Computed values

Task: estimate the HSE06 result for Mg2CuGaSe4 in Ama2.
Answer: mass density 4.257 g/cm³, average nearest-neighbor distance 2.443 Å, a-axis lattice constant 8.130 Å, b lattice parameter 8.157 Å and cell length c 11.71 Å

Q: What does r2SCAN give for NiOPSi in #26?
A: The mean density of states in a window of roughly ±0.2 eV centred on EF is 0.282 states/eV per atom.

Q: What does PBEsol give for rhombohedral AlLaO3 (+4.5% shear strain between [0001] and [11-20])?
A: The effective mass of electrons is 0.61 m₀.

Task: estimate the MGGAC result for Se3Te2 in Cc (+1.2% biaxial strain in the (001) plane).
Answer: directional harmonic mean hole mass ⟨1/mh*⟩⁻¹ 0.967 m₀

Q: What does HSE06+BSE give for TiO2 in Ama2 (on the lattice of GeO2)?
A: The median ħω of optical transitions is 6.535 eV.

Experiment gives unstrained CuAl2O4 (Fd-3m) a volume of 9.40 Å³/atom (diffraction).
Task: estimate the CHGNet 0.3.0 (machine-learned potential) result for CuAl2O4 in Fd-3m (+1% uniaxial strain along [001]).
Answer: V/N 9.7 A^3/atom

Q: What does PET-OMat-S (machine-learned potential) give for GePTl in #156 (remark: without LO-TO splitting)?
A: The top zone-centre optical mode is 326 cm⁻¹.

Task: estimate the optB88-vdW result for TeZr in #187.
Answer: mean density of states in a window of roughly ±0.2 eV centred on EF 0.168 states/eV per atom and mean magnitude of the group velocity on the Fermi surface 2.645 10⁵ m/s

Task: estimate the PBEsol result for Ca2Pt2Zn in #71.
Answer: elastic Debye temperature θD 255.3 K

Q: What does B1WC give for Br6PdS2 in #2?
A: The calculated band gap is 2.19 eV.

Q: What does PBEsol give for BiNS2U2 in #115?
A: The mass density is 11.19 g/cm³, the average nearest-neighbor distance is 2.660 Å, the a-axis lattice constant is 3.725 Å, the cell length c is 8.160 Å and the average distance from the S site to its 4 nearest neighbors is 2.673 Å.

Task: estimate the PBEsol result for Mn4Fe3Ni in I4/mmm.
Answer: mean density of states in a window of roughly ±0.2 eV centred on EF 1.225 states/eV per atom, spin polarization near the Fermi level 51.95 %, maximum local spin moment 2.276 Bohr magnetons, spin-orbit-induced magnetic anisotropy energy (positive for an easy axis) -0.011 meV atom⁻¹, Ku -0.163 MJ/m³ and orbital part of the moment on the most strongly magnetic element 0.014 Bohr magnetons

Task: estimate the PBEsol result for Ca2Al2SiGeO8F2 in C2.
Answer: elastic Debye temperature θD 632.4 K

Q: What does HSE06 give for C2Hf3Te2Zr in #156?
A: The mean density of states in a window of roughly ±0.2 eV centred on EF is 0.183 states/eV per atom.

Task: estimate the SevenNet-l3i5 (machine-learned potential) result for FeMn2Ni in P2/m.
Answer: bulk modulus B0 221 GPa

Task: estimate the r2SCAN result for Fe2MnNiGe8 in Immm.
Answer: mean density of states in a window of roughly ±0.4 eV centred on EF 0.312 states/eV per atom, spin polarization near the Fermi level 33.87 % and maximum local spin moment 2.221 Bohr magnetons